As measured, bulk CdCl2 (R-3m) has a band gap of 6.4 eV (single crystal, near-normal-incidence reflectance). When a sheet of CdCl2 [R-3m] (3 layers) is calculated with HSE06 hybrid DFT, the computed band gap is 5.1 eV. We ran DFT (PBEsol) on SnGe15 [P3m1] and found that its computed ε(lowest unoccupied) − ε(highest occupied) is 0.000 eV. We ran rSCAN on a (0001)-oriented 2H-silver surface (14.5 Å slab) and found that its electronic DOS in a window of about ±0.2 eV centered on the Fermi energy is 0.290 states/eV per atom. We ran PBE0@PBE on a (110)-oriented Rb₄HCl₃ surface [P4/mmm, #123] (9.7 Å slab) and found that its computed band gap is 4.5 eV. We ran DFT (PBE) on a (001)-oriented rock-salt scandium nitride surface (6.8 Å slab) and found that its surface energy is 1.2 J/m^2. When a (010)-oriented TiW₂ surface [Cmmm, #65] (20.2 Å slab) is calculated with DFT (PBE), the surface energy is 2.7 J/m^2. We ran DFT (PBEsol) on Sr4Ca4Sn3Ge [Pm] and found that its energy of mixing ΔE_mix (reference states: SrCaSn and SrCaGe, both in space group Pnma) is 4.811 meV atom⁻¹. When scandium tantalate [Cmc2₁, #36] is calculated with rSCAN (remark: doubtful: it includes the strain energy of another functional's geometry), the enthalpy of formation is -3.3 eV/atom. When ordered PbAl₀.₅Ga₁.₅O₄ [P1, #1] is calculated with DFT (PBEsol) (remark: doubtful), the electron effective mass is 1.07 m_0. When Se substituting for Te (3-fold site) in pilsenite (Bi4Te3) [R-3m] (1 in 12) is calculated with MACE-MPA-0 (machine-learned potential) (remark: doubtful: it includes the strain energy of another functional's geometry), the ΔE_sub is -0.1 eV. When YCuAs₂ [P4/nmm, #129] is calculated with optB88-vdW (remark: doubtful), the electronic DOS in a window of about ±0.4 eV centered on the Fermi energy is 0.235 states/eV per atom. We ran DFT (PBE) on Hf2ZrSnTi4O16 [C2] and found that its enthalpy of formation is -3.0 eV/atom. When TaSiC₂ [P3m1, #156] is calculated with RPBE, the electronic DOS in a window of about ±0.4 eV centered on the Fermi energy is 0.253 states/eV per atom. We ran WC on strontiofluorite (strontium fluoride) and found that its computed band gap is 7.0 eV. We ran DFT (PBE) on a (110)-oriented ZrTaSi₄ surface [F222, #22] (6.4 Å slab) (remark: doubtful: it includes the strain energy of another functional's geometry) and found that its surface energy is 2.3 J/m^2. We ran RPBE on Ca2WN2 [C2/m] and found that its computed band gap is 0.0 eV.